{"compound": "BaIrRhCu", "space_group": "R3m", "system": "(11-20) surface, 8.7 Å film", "method": "PET-OMat-S (machine-learned potential)", "specific surface energy [J m⁻²]": 1.20}
{"compound": "orthorhombic AgYBaS2Se", "space_group": "Cmcm", "system": "Br atom occupying a Se lattice site, 1 of 6 replaced", "method": "r2SCAN", "lattice constant a [Å]": 4.130, "b-axis lattice constant [Å]": 14.15, "cell length c [Å]": 10.65, "mean distance between the dopant and its 6 nearest neighbours [Å]": 3.053, "change in average atomic volume [%]": 0.733}
{"compound": "monoclinic Ni6PdFe3", "space_group": "P21/m", "system": "(001) surface, film thickness 8.2 Å", "method": "EAM (force field)", "specific surface energy [J m⁻²]": 1.86}
{"compound": "CuCNS", "space_group": "P63mc", "system": "Nb substituting for Cu, 1 in 8", "method": "PBEsol", "calculated largest eigenvalue gap in the neighborhood of the Fermi level [eV]": 0.700, "calculated HOMO-LUMO gap [eV]": 0.274, "measured": "undoped CuCNS (P63mc): band gap 3.6 eV"}
{"compound": "Zr2Pd2Cu2GaAl", "space_group": "P-4m2", "system": "neutral Pd-on-Cu antisite, 32-atom cell", "method": "r2SCAN", "near-Fermi-level density of states (DOS, window half-width ≈ 0.4 eV) [states/eV per atom]": 0.416}
{"compound": "orthorhombic Ga6Cu6Zr", "space_group": "Immm", "method": "LDA", "near-Fermi-level density of states (DOS, window half-width ≈ 0.4 eV) [states/eV per atom]": 0.257}
{"compound": "BaCaZn2Sn2", "space_group": "P-3m1", "system": "(11-20) surface, 9.3 Å film", "method": "HSE06", "remark": "doubtful: it includes the strain energy of another functional's geometry", "specific surface energy [J m⁻²]": 0.64}
{"compound": "tetragonal GaZnHf4", "space_group": "P4/mcc", "method": "r2SCAN", "lattice constant a [Å]": 6.768, "cell length c [Å]": 5.091}
{"compound": "tetragonal Al12AuPtSr2", "space_group": "I4/mmm", "method": "HSE06", "near-Fermi-level density of states (DOS, window half-width ≈ 0.4 eV) [states/eV per atom]": 0.213, "highest zone-center phonon frequency of the computed cell [cm-1]": 393.7, "mixing energy relative to SrPtAl6 and SrAuAl6 in the P4/mmm structure [meV/atom]": -7.705}
{"compound": "orthorhombic Sn2AuNi", "space_group": "Pmmn", "system": "(100) surface, film thickness 5.8 Å", "method": "PBEsol", "work function Φ [eV]": 4.39}
{"compound": "trigonal AlNbZrC", "space_group": "P-3m1", "system": "Ge atom occupying an Al lattice site, 1 of 8 replaced", "method": "r2SCAN", "substitution energy E_sub [eV]": -0.37}
{"compound": "rhombohedral Ru2SnPbO6", "space_group": "R3", "system": "Cr atom occupying a Ru lattice site (site 1 of 2), 1 of 6 replaced", "method": "r2SCAN+rVV10", "near-Fermi-level density of states (DOS, window half-width ≈ 0.4 eV) [states/eV per atom]": 0.379, "spin polarization near EF [%]": -72.94, "cell spin magnetic moment [μ_B]": 7.997, "maximum spin magnetic moment on a single atom [μ_B]": 2.542}
{"compound": "monoclinic ordered InTa0.25Nb0.75O4", "space_group": "C2", "method": "r2SCAN", "E_form [eV/atom]": -2.54}
{"compound": "triclinic RuSc5", "space_group": "P-1", "method": "PBEsol", "elastic Debye temperature θD [K]": 349.7}
{"compound": "triclinic InAl3Ga2N6", "space_group": "P1", "method": "PBEsol", "median optical transition energy [eV]": 7.264, "mixing energy relative to GaAl2N3 and GaIn2N3 in the Cc structure [meV/atom]": 21.12}
{"compound": "monoclinic ordered BeCu2Sn0.5Ge0.5S4", "space_group": "C2", "method": "r2SCAN", "E_form [eV/atom]": -0.63}